Simulation summary

Within r2SCAN, NaIn3P2Te2 (P-4m2) is found to have an E_f of -0.53 eV atom⁻¹.

ordered Sn0.1Si0.4Ge0.5 (#44) was studied in r2SCAN, where its E_f equals 0.04 eV atom⁻¹.

K2Pd2PtTe4 (#12) was studied in PBEsol, where its E_f equals -0.57 eV atom⁻¹.

Mg2ScAl3O8 (#166) was studied in r2SCAN, where its E_f equals -3.35 eV atom⁻¹.

KPS2 (P-3m1) was studied in HSE06, where its E_f equals -0.30 eV atom⁻¹.

Within r2SCAN, VPb2Br6 (C2/m) (remark: doubtful: it includes the strain energy of another functional's geometry) is found to have an E_f of -1.25 eV atom⁻¹.

Within r²SCAN+D4, ordered In0.5Ga0.5P0.5As0.5 (#25) is found to have an E_f of -0.40 eV atom⁻¹.

Within HSE06, AgInTe2 (I-42d) (remark: doubtful: it includes the strain energy of another functional's geometry) is found to have an E_f of -0.42 eV atom⁻¹. Experimentally, it has a formation enthalpy of -115.1 kJ/mol (powder, 298 K, solid-state EMF at 420-489 K).